Computed values

With hybrid DFT (HSE06), we obtain for Ca5 Mg1 Te6 in #157 a calculated energy band gap of 2.83 eV.
With DFT (r2SCAN), we obtain for Ca2 Cs1 K1 Sb2 in #99 an electron effective mass of 0.64 m₀.
With DSH, we obtain for K1 O2 Sb1 in #15 a calculated energy band gap of 4.07 eV.
With DFT-LDA, we obtain for Cd2 I6 Mn1 in #162 an average volume per atom of 33.2 Å^3/atom.
Calculations on Hg1 Mg1 Na1 Sb1 in #216 with PET-OMAD-S (machine-learned potential) yield a bulk modulus of 37 GPa.
With DFT-LDA, we obtain for Au1 Cs5 S2 Se1 in #123 an average volume per atom of 47.0 Å^3/atom.
Calculations on Y6Ge3SeS2 in C2/m with PET-OMAD-S (machine-learned potential) yield a Voigt–Reuss–Hill shear modulus of 43.50 GPa, a VRH Young's modulus of 109.3 GPa, a highest zone-center phonon frequency of the computed cell of 241.0 cm⁻¹, an energy of mixing ΔE_mix (reference states: Y2GeSe and Y2GeS, both in space group R-3m) of 3.991 meV/atom, a ν_VRH of 0.257 and an isotropic aggregate VP of 4.976 km/s.
With vdW-DF3-opt2, we obtain for SiC in I212121 (-0.5% biaxial strain in the (001) plane) a strain energy of 0.581 meV/atom and a mean in-plane stress (negative in compression) of -1.556 GPa.
With hybrid DFT (HSE06), we obtain for ordered Rb0.75K0.25H in #65 an average volume per atom of 26.2 Å^3/atom.
With r²SCAN+D3(BJ)-ATM, we obtain for CdZn4S2Se3 in R3m an ε∞ (isotropic average) of 6.047 and a direction-averaged n(0) of 2.459.
Calculations on ilmenite-type ZnMnO3 with DSH yield a magnetization M of 0.60 μB per atom.
With r²SCAN+SOC, we obtain for Al1 Pt2 Sr1 in #166 a density of states within about 0.2 eV of the Fermi energy of 0.387 states/eV per atom and a mean Fermi velocity ⟨vF⟩ of 6.089 10⁵ m/s.
With DFT-LDA, we obtain for HgO in P3221 a calculated direct gap Eg,dir of 1.292 eV.
With DFT (PBEsol), we obtain for Pt1 Sn1 in #198 a density of states within about 0.4 eV of the Fermi energy of 0.382 states/eV per atom.
With DFT (r2SCAN), we obtain for LaIn2Al2 in I4/mmm a density of states within about 0.4 eV of the Fermi energy of 0.471 states/eV per atom and a highest zone-center phonon frequency of the computed cell of 248.0 cm⁻¹.
With PET-MAD-S 1.6 (machine-learned potential), we obtain for Ag1 Mg1 Zn2 in #139 a bulk modulus of 74 GPa.
Calculations on Bi2 Ca1 O6 Zr1 in #146 (at a pressure of 4.5 GPa) with DFT (r2SCAN) yield a unit-cell edge length a of 5.872 Å, a c-axis length of 14.40 Å, a theoretical density of 7.476 g/cc, an average nearest-neighbor distance ⟨dNN⟩ of 2.154 Å, a shortest bond length from Zr to its first coordination sphere of 2.041 Å and a first-shell Zr bond distance (max.) of 2.177 Å.
Calculations on CdS in R3m with DFT (r2SCAN) yield a theoretical density of 4.724 g/cc, an average nearest-neighbor distance ⟨dNN⟩ of 2.545 Å, a unit-cell edge length a of 4.159 Å, a c-axis length of 61.03 Å and a Cd-site bond length averaged over the 4 nearest neighbours of 2.545 Å. As measured, CdS (P63mc) has a density of 4.84 g/cm³ (300 K).
With LDA (VWN), we obtain for Al2 Fe3 Ge1 in #164 (at the lattice parameters of Fe3Al2Si) a magnetization M of 0.11 μB per atom.
With r²SCAN+D3(BJ)-ATM, we obtain for As2 Au1 Cs4 Cu1 in #12 (remark: doubtful) an εs of 11.9.
With optPBE-vdW, we obtain for Cu1 Mg1 Sc1 in #107 a bulk modulus of 59 GPa.
With DFT (r2SCAN), we obtain for GeSi2 in I41/amd an average volume per atom of 20.9 Å^3/atom.
Calculations on K2NiF4-type Ca2SiO4 in I4/mmm (+3% biaxial strain in the (100) plane) with SOGGA yield an average volume per atom of 10.9 Å^3/atom. As measured, unstrained Ca2SiO4 (P21/c) has a volume of 14.02 Å³/atom (298 K, diffraction).
Calculations on TaIr in Pnma with vdW-DF3-opt2 (remark: doubtful: it includes the strain energy of another functional's geometry) yield a formation energy per atom of -0.55 eV per atom.
Calculations on Au4 Ca1 In1 Zn1 in #119 with DFT (PBEsol) yield a theoretical density of 12.61 g/cc, an average nearest-neighbor distance ⟨dNN⟩ of 2.790 Å, a unit-cell edge length a of 7.008 Å, a c-axis length of 5.406 Å and a Ca-site bond length averaged over the 20 nearest neighbours of 3.437 Å.
With WC, we obtain for Rh3 Ta1 in #166 a calculated energy band gap of 0.00 eV.
Calculations on Ga5 Hf1 Zr2 in #107 with DFT (PBEsol) yield a density of states within about 0.2 eV of the Fermi energy of 0.444 states/eV per atom.
With DFT (PBEsol), we obtain for B1 MgTe an ε∞ (isotropic average) of 9.108, a Tr(κL)/3 at 300 K of 5.467 W/m·K, an average lattice thermal conductivity of the isotopically pure crystal at 300 K of 5.577 W/m·K, a direction-averaged n(0) of 3.018 and a linear birefringence (e-ray index minus o-ray index) of 0.000.
Calculations on Si2 Y2 Zn1 in #71 with HSE12s yield a calculated energy band gap of 0.00 eV.
Calculations on K1 P1 S1 Se1 in #9 with DFT (PBEsol) yield an average volume per atom of 28.1 Å^3/atom.
Calculations on Bi5 O4 Y3 in #5 with DFT (r2SCAN) yield a formation energy per atom of -1.61 eV per atom.
Calculations on Ru1 Ti1 in #62 with hybrid DFT (HSE06) yield an average volume per atom of 14.7 Å^3/atom. When Ru1 Ti1 (Pm-3m) is measured, the volume is 14.42 Å³/atom (diffraction).